C10H6Cl2AuI4N2 [P-1, no. 2] / r²SCAN+D3(BJ) / volume per atom 17.8 A^3/atom
Cs2BaPb2Te4 [C2/m] / HSEsol / theoretical smallest valence-to-conduction band gap at the same k-point 1.326 eV
VTe2 [R3m, no. 160], under 1 GPa pressure / HSE06+D3(BJ) / net spin moment 0.35 μB per atom
PtSn3S6Se2 [C2, no. 5] / DFT-HSE06 / theoretical bandgap 1.68 eV
Mg3Cd2Zn3O8 [Cm, no. 8], under 6 GPa pressure / DFT-PBEsol (remark: doubtful) / directionally averaged hole effective mass (harmonic mean) 0.815 m0
Ni2AuIn [P4/mmm, no. 123], (100) plane strained biaxially by +1.5% / DFT-PBEsol / DOS within ~0.2 eV of EF 0.330 states/eV per atom / mean Fermi speed 3.679 10⁵ m/s / strain-induced change in total energy 4.138 meV atom⁻¹ / average in-plane stress (σxx + σyy)/2 (tensile > 0) 3.169 GPa
SrCaTiO4 [Cmcm], on the lattice of SrCaGeO4 / DFT-PBEsol / Debye temperature (elastic) 627.0 K
C6HI2N3O6 [C2, no. 5] / rVV10 (remark: doubtful) / directionally averaged hole effective mass (harmonic mean) 4.500 m0
Fe2Pt5Ni3 [C2/m], -1% uniaxial strain along [010] / PBEsol+DMFT / largest local d moment surviving at long times in the paramagnet 2.647 Bohr magnetons / maximum equal-time d-shell moment 2.850 Bohr magnetons
TaCr6Ge6 [P6/mmm] / PET-OMat-S (machine-learned potential) / Hill-averaged shear modulus GH 100.0 GPa / Young's modulus (Voigt–Reuss–Hill average) 250.9 GPa / C11 296.5 GPa / C12 116.7 GPa / C13 91.57 GPa / C33 339.3 GPa
AgCdPS4 [I-4, no. 82] / TASK / conduction-band effective mass 0.36 m0
NaMgSb [P4/nmm, no. 129], -1% uniaxial strain parallel to [110] / DFT-PBEsol / a 4.598 angstrom / lattice parameter c 7.636 angstrom / crystal density 3.478 g cm⁻³ / average nearest-neighbor distance ⟨dNN⟩ 2.979 angstrom / shortest Na–X distance (X in the first shell) 3.166 angstrom / largest Na–ligand distance in the first coordination shell 3.936 angstrom [observed: unstrained NaMgSb (P4/nmm): a = 4.653, c = 7.64 Å (diffraction)]
Mg2AgAuSe4 [Cmmm, no. 65] / DFT-r2SCAN / E_form -0.68 eV/atom
BaSrZr2O6 [Pmma, no. 51], ordering with Pmma symmetry, 33% of pairs unlike / DFT-r2SCAN / ΔE vs. Imm2 order -1.397 meV atom⁻¹
Nb5W4 [I4/mmm, no. 139] / DFT-PBEsol / volume per atom 16.6 A^3/atom
CoPd5 [P-6m2, no. 187], (0001) plane strained biaxially by -0.8% / MVS / net spin moment 0.64 μB per atom